Computed values

crystal; symmetry; case; method; remark; result; lab value
MgNSe3; R-3; 2D form, 2-layer stack; DFT-LDA; -; work function 5.55 eV; -
Ga6PAs5; P3m1; -; GFN1-xTB (tight binding); -; "elastic constant C44 23.72 GPa; Poisson's ratio (Hill average) 0.282; Vickers hardness (empirical estimate) 4.523 GPa"; -
MnFe3Co4B4; Amm2; -; r2SCAN meta-GGA; -; calculated band gap 0.00 eV; -
C; R-3m; 2D form, 3-layer stack; DFT-LDA; doubtful; work function 4.62 eV; C (graphene, P63/mmc): work function = 4.34 eV (monolayer, film)
NiRuCuAl; F-43m; Pd substituting for Ni, 1 in 8; DFT (PBEsol); -; "density of states within about 0.4 eV of the Fermi level 1.055 states/eV per atom; spin polarisation near the Fermi level -28.47 %; net spin moment of the cell 5.768 μB; largest spin moment on one atom 0.462 μB"; -
InCr2FeO4Cl4; -; sheet; r2SCAN meta-GGA; not the ground state; net moment 0.92 μB/atom; -
MgZnSSe(11-20); P3m1; 4.1-Å-thick slab; HSE06@PBE; -; ionization energy 7.05 eV; -
rocksalt PbSe; Fm-3m; Cl_Se center, substitution level 1/16; DFT (PBE); -; calculated gap between filled and empty levels 0.000 eV; -
Ni3PtPd2Au2; Fmm2; -; DFT (PBE); doubtful; energy of mixing from Pt2PdAu and Ni2PdAu in the Pmm2 structure -21.54 meV/atom; -
HfSnSe4; -; 2D form; HSEsol; doubtful: the step to a band edge, which was taken from another method's bands, may not hold here; work function 6.25 eV; -
ordered W0.75Mo0.25S2; Pmm2; -; SCAN; -; "calculated widest gap near the Fermi level 1.046 eV; calculated gap between filled and empty levels 1.046 eV"; W0.75Mo0.25S2 (alloy, P63/mmc): optical gap = 1.9 eV (1 layer, reflectance contrast at room temperature)
Remeika phase La3Co4Sn13; -; neutral Sn_Co center, 40-atom simulation cell; DFT (PBE); -; density of states within about 0.4 eV of the Fermi level 0.446 states/eV per atom; -
InCu3O2; R-3m; -; SevenNet-0 (machine-learned potential); doubtful: it relaxed to a cell whose proportions differ from the given one's by over 8%; volume 14.7 Å³/atom; -
ZrPtSi; Pnma; -; DFT (PBEsol); -; volume 16.0 Å³/atom; volume = 16.17 Å³/atom (295 K, diffraction)
Cd2MgSeTe2(11-20); P3m1; 9.1-Å-thick slab; HSE06@PBE; -; ionization energy 6.08 eV; -
ordered KCl0.6Br0.4; C2/m; -; PET-MAD-S 1.6 (machine-learned potential); without LO-TO splitting; top optical phonon 156 cm-1; -